First-principles data

When unstrained SnO2 (rutile, P42/mnm) is measured, the band gap is 3.8 eV (powder, UV-vis-NIR diffuse reflectance). HSE06 predicts that pyrite-type tin(IV) oxide (#205) (+3.38% shear deformation between [110] and [001]) has a computed bandgap energy of 2.6 eV.

r2SCAN gives Zn5STe4 (#82) a formation energy per atom of -0.6 eV per atom.

rev-vdW-DF2 predicts that PbZnS2 (#156) has a computed lowest direct bandgap of 1.578 eV.

BEEF-vdW predicts that Hf2Mn3Fe (#166) has a magnetic moment of 0.6 μ_B/atom.